First-principles data

| crystal | symmetry | case | theory | remark | result | lab value |
|---|---|---|---|---|---|---|
| Rh₂RuScB | P4/mmm, #123 | neutral ruthenium vacancy (V_Ru), 30-atom cell, from the pure elements | HSE06 | doubtful: it includes the strain energy of another functional's geometry | energy of formation 1.21 eV | - |
| WMo2S6 | Cm | sheet, 4 layers | mBEEF | doubtful | conduction band minimum below the vacuum level 4.77 eV | - |
| AlTi₂C MAX phase | - | iridium incorporated on the aluminum sublattice (Ir_Al), 25% Ir | rVV10 | - | density of states N(E) averaged over approximately EF ± 0.4 eV 0.505 states/eV per atom | - |
| GaIn₂NSb₂ | P3m1, #156 | (112̄0) slab, 8.2 Å film | r2SCAN+D3(BJ)+SOC | - | IP 4.71 eV | - |
| VCa₃N₃ | Cmcm, #63 | - | LDA | - | calculated Eg 0.50 eV | - |
| Ge₃N₄ | P31c, #159 | tantalum incorporated on the germanium sublattice (Ta_Ge) (site 2 of 2), 1 in 12 | MACE-MPA-0 (machine-learned potential) | - | substitution energy -0.92 eV | - |
| Cd2CuP2O8 | P-1 | (001) surface, 19.5 Å film | HSE06 | - | calculated Eg 3.93 eV | - |
| NpNa₄O₅ | I4/m, #87 | - | PBEsol | - | length of lattice vector a 7.532 Å; length of lattice vector c 4.584 Å; density 5.224 g/cm3; average nearest-neighbor distance 2.160 Å; mean Na–neighbor distance (6 nearest neighbors) 2.437 Å | a = 7.535, c = 4.616 Å (298 K, diffraction) |
| ordered Hg₀.₄Zn₀.₆Se₀.₆Te₀.₄ | Cm, #8 | (010) slab, 4.2 Å film | HSE06 | - | surface formation energy 0.16 J/m² | - |
| Ru₆YAs₄ | P6̄m2, #187 | silicon incorporated on the arsenic sublattice (Si_As) (9-fold site), 1 in 12 | r²SCAN | - | substitution energy -0.91 eV | - |
| Zr₃B₄ | Immm, #71 | - | rev-vdW-DF2 | - | density of states N(E) averaged over approximately EF ± 0.4 eV 0.446 states/eV per atom | - |
| Rh₂LaCa | P4/mmm, #123 | neutral calcium vacancy (V_Ca), 32-atom cell | r²SCAN | - | density of states N(E) averaged over approximately EF ± 0.4 eV 0.456 states/eV per atom | - |
| Ni₆RhFe | P4/mmm, #123 | ruthenium incorporated on the iron sublattice (Ru_Fe), 1 in 4 | PBEsol | - | density of states N(E) averaged over approximately EF ± 0.4 eV 1.408 states/eV per atom; spin polarization around the Fermi energy -37.50 %; total spin magnetic moment of the cell 26.9 Bohr magnetons; largest on-site spin moment 2.897 Bohr magnetons | - |
| Zn3Al2Sn3N8 | P-4 | Sc substituting for Al (site 2 of 2), 1 in 4 | r2SCANh | - | calculated maximum gap around the Fermi energy 1.820 eV; calculated occupied-unoccupied gap 1.820 eV | - |
| TiTaMoIr | - | (110) film, about 9 Å thick, with Rh for the outermost Ir | r²SCAN | - | density of states N(E) averaged over approximately EF ± 0.2 eV 0.638 states/eV per atom | - |
| AlAgSe₂ | P3m1, #156 | (112̄0) slab, 7.4 Å film | r²SCAN | - | conduction band minimum below the vacuum level 3.48 eV | - |
| InAg₂MgBa | I4̄m2, #119 | (100) slab, 6.8 Å film | HISS | doubtful | WF 3.22 eV | - |
| CdTe | Pbca, #61 | (110) slab, 9.0 Å film | HSE06 | - | surface formation energy 0.29 J/m² | - |
| HfTi2SiO8 | P2/m | neutral Si-on-Ti antisite, 48-atom cell, from the pure elements | SevenNet-l3i5 (machine-learned potential) | - | energy of formation 1.81 eV | - |
| Si₅Ge₂CSn₂ | Cm, #8 | - | rSCAN | - | calculated Eg 0.00 eV | - |
| ordered NbW₀.₅Mo₀.₅Se₄ | P6̄m2, #187 | - | HISS | - | density of states N(E) averaged over approximately EF ± 0.4 eV 0.326 states/eV per atom | - |
| Al₄GaNAs₄ | Cm, #8 | silicon incorporated on the arsenic sublattice (Si_As) (site 1 of 4), 1 in 20 | PET-MAD-S 1.6 (machine-learned potential) | - | substitution energy 1.91 eV | - |
| Pt₃Mg₂Si | R3̄m, #166 | neutral magnesium vacancy (V_Mg), 24-atom cell, from the pure elements | PBEsol | - | energy of formation 2.00 eV | - |
| Pt4Au5 | I4/mmm | (110) surface, 6.0 Å film | HSE06 | - | WF 5.64 eV | - |
| defect chalcopyrite Ga₂HgS₄ | I4̄, #82 | neutral sulfur interstitial (Sᵢ), 35-atom cell, from the pure elements | PET-OMAD-S (machine-learned potential) | - | energy of formation 1.56 eV | - |
| Ge2Si3 | Cm | neutral Ge vacancy (site 3 of 4), 30-atom cell, Ge-rich | SCAN | doubtful: it includes the strain energy of another functional's geometry | energy of formation 3.85 eV | - |
| Ga₅In₂P₂As₅ | P1, #1 | cadmium incorporated on the indium sublattice (Cd_In) (next to 4 As), 1 in 4 | WC | doubtful: it includes the strain energy of another functional's geometry | substitution energy 0.68 eV | - |
| InAu7Ge2 | I4/mmm | (100) surface, 6.5 Å film | PBEsol | doubtful: the cell's symmetry or starting geometry may have kept it from a lower structure | WF 4.77 eV | - |
| HfMg₂O₄ | C2/m, #12 | (010) slab, 8.2 Å film | LDA | doubtful: it includes the strain energy of another functional's geometry | surface formation energy 1.73 J/m² | - |
| Pt₃RhV₂ | Pmm2, #25 | (110) slab, 4.4 Å film | r²SCAN | - | average nearest-neighbor distance 2.466 Å; vertical distance between the film's topmost and bottommost nuclei 2.187 Å; separation of the closest pair of atoms 2.375 Å | - |
| Ta3W2Ru | P4/mmm | (110) surface, 4.5 Å film | HSE06 | - | WF 4.55 eV | - |
| In₇Pd₃ | Im3̄m, #229 | cadmium incorporated on the indium sublattice (Cd_In) (4-fold site), 1 in 28 | PBEsol | doubtful | density of states N(E) averaged over approximately EF ± 0.4 eV 0.251 states/eV per atom | - |